chromium silicide Cr2Si (I4/mmm) | DFT-r2SCAN | volume per atom: 11.7 Å^3/atom
yttrium indium tungsten nitride YInW2N6 (C2/c) | DFT-r2SCAN | volume per atom: 15.3 Å^3/atom
yttrium gallium germanide YGa3Ge (P-1) | DFT-r2SCAN | volume per atom: 19.7 Å^3/atom
Hf-V-Pd-Sn compound Hf3VPd4Sn4 (P-43m) | DFT-r2SCAN | volume per atom: 20.7 Å^3/atom
AlBeO6SiV (Pna2_1) | r2SCAN+U | volume per atom: 8.5 Å^3/atom
cobalt disulfide (Pa-3) | r2SCAN+rVV10 | volume per atom: 13.9 Å^3/atom [expt.: volume 14.16 Å³/atom (295 K, diffraction)]
Cu-Zn-Ga compound Cu2ZnGa (Pmn2_1), without spin polarization | DFT-r2SCAN | volume per atom: 12.8 Å^3/atom
Co-Ni compound Co4Ni (P2_13) | DFT-r2SCAN | volume per atom: 10.9 Å^3/atom
As6CoFe2Sr3Zn3 (Pmmn) | DFT-r2SCAN | volume per atom: 20.7 Å^3/atom
HfNi4As4 (P-6m2) | r2SCAN+rVV10 | volume per atom: 14.7 Å^3/atom
gallium tantalum telluride Ga2TaTe5 (P2_1/c) | r2SCAN+rVV10 | volume per atom: 31.0 Å^3/atom
nickel iron oxide Ni3Fe3O8 (R-3m) | DFT-r2SCAN | volume per atom: 10.0 Å^3/atom
La2Ni2O5 (C2/c) | r2SCAN+U | volume per atom: 12.7 Å^3/atom
tungsten manganese silicide W4MnSi2 (P2_1) | DFT-r2SCAN | volume per atom: 14.3 Å^3/atom
AuP (Imma) | r2SCAN+rVV10 | volume per atom: 20.8 Å^3/atom
silver arsenide Ag3As2 (P-3m1) | r2SCAN+rVV10 | volume per atom: 19.6 Å^3/atom
palladium hafnium oxide PdHf2O5 (P-1), without spin polarization | DFT-r2SCAN | volume per atom: 11.8 Å^3/atom
bismuth tin fluoride BiSnF5 (Pmn2_1) | r2SCAN+rVV10 | volume per atom: 14.8 Å^3/atom
Co-Rh-Bi compound CoRh3Bi8 (P1) | r2SCAN+rVV10 | volume per atom: 23.9 Å^3/atom
AuBO4Sn (P-1) | r2SCAN+rVV10 | volume per atom: 12.6 Å^3/atom
orthorhombic perovskite GdO3Ru | DFT-r2SCAN | volume per atom: 11.7 Å^3/atom
vanadium iron zinc silicide V2Fe4ZnSi (P4/mmm) | DFT-r2SCAN | volume per atom: 11.7 Å^3/atom
MnFe2Ru (P4/mmm) | DFT-r2SCAN | volume per atom: 12.7 Å^3/atom
Mo2O5Si (I4_1md), without spin polarization | DFT-r2SCAN | volume per atom: 12.3 Å^3/atom
scandium manganese rhodium silicide Sc4MnRh6Si6 (Im-3m) | DFT-r2SCAN | volume per atom: 15.4 Å^3/atom
MgZrSnO4 (Pc) | r2SCAN+rVV10 | volume per atom: 13.5 Å^3/atom
BaCaS2 (C2/m) | DFT-r2SCAN | volume per atom: 28.1 Å^3/atom
ScNi2Si2 (I4/mmm) | DFT-r2SCAN | volume per atom: 13.7 Å^3/atom
Na-Cd-In-Bi compound NaCdInBi2 (P2/m) | r2SCAN+rVV10 | volume per atom: 30.9 Å^3/atom
lutetium gold chromium sulfide LuAu2CrS4 (C2/c) | DFT-r2SCAN | volume per atom: 22.1 Å^3/atom
AsHgSbSn2 (Imma) | r2SCAN+rVV10 | volume per atom: 32.1 Å^3/atom
cobalt zinc silicide CoZn2Si (F-43m) | DFT-r2SCAN | volume per atom: 12.1 Å^3/atom